{"compound": "scheelite-type gadolinium lithium fluoride", "method": "RPBE", "ΔHf [eV per atom]": -3.6}
{"compound": "galaxite (manganese aluminum oxide)", "method": "PBE+U", "c33 [GPa]": 244, "c44 [GPa]": 107, "c66 [GPa]": 107, "lab value": "C44 = 124.9 GPa (single crystal, Brillouin scattering)"}
{"compound": "rock salt titanium mononitride", "space_group": "Fm-3m", "method": "optB86b-vdW", "cell length a [Å]": 4.226, "lab value": "a = 4.234 Å (rock salt (B1), powder, X-ray diffraction)"}
{"compound": "FeSi-type osmium monosilicide", "space_group": "P213", "system": "geometry: r2SCAN", "method": "G0W0@HSE06", "calculated minimum direct energy gap [eV]": 0.98, "lab value": "band gap = 0.34 eV (cubic)"}
{"compound": "zinc-blende InP", "space_group": "F-43m", "method": "rVV10", "ΔHf [eV per atom]": -0.2, "lab value": "formation enthalpy = -88.7 kJ/mol (298 K)"}
{"compound": "dicalcium nitride", "space_group": "R-3m", "method": "optB88-vdW", "bulk modulus B [GPa]": 37, "lab value": "bulk modulus = 48.9 GPa (powder, synchrotron XRD in a diamond anvil cell without pressure medium)"}
{"compound": "scheelite-type lead(II) tungstate", "method": "rVV10", "cell length a [Å]": 5.528, "c-axis length [Å]": 12.151, "lab value": "a = 5.462, c = 12.048 Å (PbWO4-I, scheelite type)"}
{"compound": "δ′-Al3Li", "space_group": "Pm-3m", "method": "optB88-vdW", "effective isotropic shear modulus μ [GPa]": 40.0, "Young's modulus (isotropic average) [GPa]": 98.4, "Poisson's ratio (polycrystalline average)": 0.228, "c11 [GPa]": 129, "c12 [GPa]": 26.1, "c13 [GPa]": 26.1}
{"compound": "calcium metagermanate perovskite", "space_group": "Pnma", "method": "optB86b-vdW", "ΔHf [eV per atom]": -2.4, "lab value": "CaGeO3 (P-1): formation enthalpy = -1280 kJ/mol (298 K, thermochemical tables)"}
{"compound": "OsCa3LiO6", "space_group": "R-3c", "method": "vdW-DF2", "compressional wave velocity vp [km/s]": 5.63, "transverse sound velocity [km/s]": 3.10, "characteristic Debye temperature Θ [K]": 434}
{"compound": "Sn2RbBr5", "space_group": "I4/mcm", "method": "DFT-HSE06", "calculated band gap [eV]": 3.1, "lab value": "optical gap = 3.2 eV (powder, optical spectroscopy)"}
{"compound": "Cs2Hg3I8", "space_group": "Cm", "method": "r2SCAN-L", "V/N [Å³ per atom]": 48, "lab value": "volume = 45.23 Å³/atom (294 K, diffraction)"}
{"compound": "PbFeO4B", "space_group": "Pnma", "method": "optB86b-vdW", "μ_spin(Fe) [μ_B]": 3.42}
{"compound": "calcium silicon nitride", "space_group": "Pbca", "method": "PBE+D3", "cell length a [Å]": 5.097, "cell length b [Å]": 10.150, "c-axis length [Å]": 14.815, "lab value": "a = 5.123, b = 10.207, c = 14.823 Å (150 K, diffraction, on the paper's own axes)"}
{"compound": "KYTe2O6", "space_group": "Pnma", "method": "DFT-r2SCAN", "ΔHf [eV per atom]": -2.1}
{"compound": "Ba5In4Te4S7", "space_group": "Imm2", "method": "PBE0", "V/N [Å³ per atom]": 32, "lab value": "volume = 31.43 Å³/atom (293 K, diffraction)"}